Computed values

We ran HSE06 hybrid DFT on tetragonal Mg₂Cd₃S₅ (I4̄m2) and found that its calculated energy gap is 2.90 eV.
We ran HSE06 hybrid DFT on orthorhombic PbSn₂HgSe₄ (Cmmm) and found that its calculated energy gap is 0.00 eV.
We ran HSE06+D3(BJ) on cubic Ge₃Cl₈ (F4̄3c) and found that its calculated energy gap is 4.74 eV.
We ran M08-HX on rhombohedral Sb₂Se₂Te (R3m) and found that its calculated energy gap is 2.29 eV.
When orthorhombic tantalum phosphide (TaP) (Cmcm) is calculated with HSE06 hybrid DFT, the calculated energy gap is 0.00 eV. In the lab, TaP (I41md) shows a band gap of 0 eV (metallic, no gap).
We ran PBEsol+DMFT on orthorhombic PtCo₃ (Imm2) and found that its calculated energy gap is 0.00 eV.
When trigonal Ge₂Ga₂Te₅ (P3̄m1) is calculated with vdW-DF-C09, the calculated energy gap is 0.00 eV.
We ran r2SCAN meta-GGA on orthorhombic Pb₂SeS₃ (Pmc2₁) and found that its calculated energy gap is 0.24 eV.
We ran HSE06 hybrid DFT on tetragonal CuPbOS (P4/nmm) and found that its calculated energy gap is 0.00 eV.
When CsNa2AsSe4 (I-42m) (on the lattice of CsNa2SbSe4) is calculated with HSE06 hybrid DFT, the calculated energy gap is 2.49 eV.
We ran r²SCAN+D3(BJ) on monoclinic arsenic telluride (under +4.5% shear between [001] and [010]) and found that its calculated energy gap is 0.42 eV. In experiments on unstrained As2Te3 (C2/m), the band gap is 1.0 eV (298 K).
We ran revM06 on K4CdCl6 (R-3c) (-3% biaxial strain in the (0001) plane) and found that its calculated energy gap is 6.96 eV.
We ran SOGGA on CGe11Si2 (R3m) and found that its calculated energy gap is 0.00 eV.
When orthorhombic BaCa₃S₄ (Cmmm) is calculated with BEEF-vdW, the calculated energy gap is 2.42 eV.
We ran HSEsol on rhombohedral LaY₂B₆ (R3̄m) (under biaxial strain of +1% in the (0001) plane) and found that its calculated energy gap is 0.00 eV.
When cubic TiNbCo₆ (Fm3̄m) is calculated with vdW-DF2, the calculated energy gap is 0.00 eV.
When γ-titanium aluminide (under +3% shear between [110] and [001]) is calculated with LAK, the calculated energy gap is 0.00 eV. Experimentally, unstrained TiAl (phase not stated) has a band gap of 0 eV (metallic, no gap).
We ran HSE06 hybrid DFT on monoclinic Mg₃Sn₃Se₂Te₄ (C2/m) (under uniaxial strain of +3% in the [001] direction, other dimensions fixed) and found that its calculated energy gap is 0.42 eV.
We ran DFT-LDA on LuPt5As (P4/mmm) and found that its calculated energy gap is 0.00 eV.
We ran SOGGA on double perovskite Ba2FeMoO6 (Fm-3m) (-1.6% biaxial strain in the (110) plane) and found that its calculated energy gap is 0.00 eV.
When monoclinic C₁₈H₁₄N₂S₄ (P2₁/c) (under biaxial strain of +0.5% in the (100) plane) is calculated with r²SCAN+D3(BJ), the calculated energy gap is 2.40 eV.
When scheelite-type NaO4I (I41/a) (+1% biaxial strain in the (001) plane, other dimensions held) is calculated with HSE06@PBE, the calculated energy gap is 3.94 eV.
We ran DFT (PBEsol) on orthorhombic silver dicyanamide (AgC₂N₃) (Pnma) (under biaxial strain of +2.4% in the (100) plane) and found that its calculated energy gap is 3.30 eV.
We ran HSE06 hybrid DFT on orthorhombic magnesium tetraboride (MgB₄) (Pnma) (under biaxial strain of +3.6% in the (001) plane) and found that its calculated energy gap is 0.51 eV.
When cubic germanium selenide (GeSe) (Pm3̄m) is calculated with HSE06 hybrid DFT, the calculated energy gap is 0.00 eV. When GeSe (orthorhombic, Pnma) is measured, the band gap is 1.16 eV.
When cubic RhCo₃C (Pm3̄m) is calculated with r²SCAN+SOC, the calculated energy gap is 0.00 eV.
We ran MS2 on cubic Rb₂RuI₆ (Fm3̄m) and found that its calculated energy gap is 0.00 eV.
We ran GFN1-xTB (tight binding) on monoclinic Ge₅Si₇C₄ (Pm) (remark: doubtful: the gap is so narrow that the bands may be crossed or inverted) and found that its calculated energy gap is 0.13 eV.
When ErPt3 (Pm-3m) is calculated with rVV10+U+SOC, the calculated energy gap is 0.00 eV.
We ran TASK on tetragonal Na₃WO₄ (I4̄2m) and found that its calculated energy gap is 0.00 eV.
We ran HSE06 hybrid DFT on triclinic GaB₄As₃PSb (P1) (under biaxial strain of +2% in the (100) plane) and found that its calculated energy gap is 1.48 eV.
We ran HSE06 hybrid DFT on tetragonal tungsten trioxide (P4/ncc) (-0.75% axial strain in the [001] direction) and found that its calculated energy gap is 2.10 eV. In the lab, WO3 (P21/c) shows a band gap of 2.8 eV (n-type).